DFT results

Task: estimate the PET-OMat-S (machine-learned potential) result for Ba2AlSb (Amm2).
Answer: formation energy per atom -0.6 eV per atom

Q: What does DFT (r2SCAN) give for the marcasite-type osmium diphosphide(010) surface (8.8 Å slab)?
A: The conduction band minimum below the vacuum level is 5.1 eV.

Task: estimate the MACE-MPA-0 (machine-learned potential) result for a (110)-oriented surface of diamond (carbon) (5.0 Å thick hydrogen-passivated film).
Answer: surface formation energy with respect to the bulk and H2 molecules -1.478 J/m²

Task: estimate the DFT (PBE) result for Ag2As2S3TeSe2 (Cm).
Answer: DOS within ~0.4 eV of EF 0.296 states/eV per atom

When FeN (F-43m) is measured, the volume is 9.99 Å³/atom (diffraction).
Task: estimate the DFT (r2SCAN) result for zinc-blende FeN (F-43m).
Answer: mean atomic volume 9 Å^3/atom

Task: estimate the DFT (PBEsol) result for NbTi3O8 (Cmmm).
Answer: DOS within ~0.4 eV of EF 0.480 states/eV per atom

Q: What does DFT (PBEsol) give for the PtSeTe(11-20) surface (P3m1) (7.8 Å slab)?
A: The E_vac − EF is 5.1 eV.

Task: estimate the MS2 result for a neutral Hf vacancy (site 1 of 3) in Hf3ZrO8 (P1) (24-atom simulation cell).
Answer: cell spin magnetic moment 4 μ_B and maximum site-projected spin moment 0.673 μ_B

Q: What does DFT (PBEsol) give for YSc7In4N12 (I4mm)?
A: The electron band mass is 0.23 m_e.

Q: What does PBE0@PBE give for the OsSbSe(010) surface (P21/c) (12.6 Å slab)?
A: The calculated energy band gap is 1.0 eV.

Task: estimate the DFT (PBEsol) result for SnGe3 (Fmm2).
Answer: volumetric mass density 5.147 g cm⁻³, average nearest-neighbor distance 2.515 Å, a-axis lattice constant 4.163 Å, b 9.974 Å, cell length c 10.46 Å and avg. distance from Ge to its 4 NNs 2.537 Å

Task: estimate the DFT (PBE) result for Ti2GaSeS2 (C2) (remark: doubtful: it includes the strain energy of another functional's geometry).
Answer: formation energy per atom -0.8 eV per atom

Task: estimate the r2SCAN+rVV10+SOC result for a Pb atom occupying a Na lattice site in NaSrIn3P4 (P-43m) (site fraction 1/4) (remark: doubtful: it includes the strain energy of another functional's geometry).
Answer: energy of substitution 3.0 eV

Task: estimate the DFT (PBEsol) result for scandium niobate (I-4m2) (remark: doubtful).
Answer: electron band mass 0.46 m_e

Task: estimate the WC result for the (100) surface of SnSi2CGe2 (I-4m2) (3.7 Å film).
Answer: calculated energy band gap 0.0 eV

Task: estimate the DFT (PBEsol) result for the L10 NiPt(110) surface (P4/mmm) (17.1 Å slab).
Answer: E_vac − EF 5.4 eV